DFT results

Compound, Space group, Theory, Atomic volume [Å3/atom], experimental value
TlGaO2, I-42d, r2SCAN+rVV10, 15.8, -
Nb4BAs3, P6_3/mmc, PBEsol, 15.8, -
La4Tl3, R-3, r²SCAN, 32.0, -
ScZrN2, P-3m1, r²SCAN, 11.7, -
GaAsO4 (gallium(III) arsenate), I4_1md, r²SCAN, 9.5, "GaAsO4 (P3121): volume 13.61 Å³/atom (173 K, diffraction)"
Ni2O3 (dinickel trioxide), R-3c, r2SCAN+U, 9.1, -
CuZn2Sb2O8, C2/m, r²SCAN, 11.9, -
CuCrTiS4, P4_122, r2SCAN+rVV10, 17.3, -
Sn3As4, P-43m, r2SCAN+rVV10, 27.6, -
BaC, I4_1/amd, r²SCAN, 33.4, -
CaMnPH, P4/nmm, r²SCAN, 15.8, -
CuGeSi3, P-3m1, SCAN, 18.5, -
Li6BaBi2Te, R3m, HSE06+D3, 21.4, -
Ca5CuO6, C2/m, r2SCAN+U, 13.1, -
Hg2SiTe4, I-42m, r2SCAN+rVV10, 33.5, -
ScCm7Mo6O30, R-3, r2SCAN+U, 12.6, -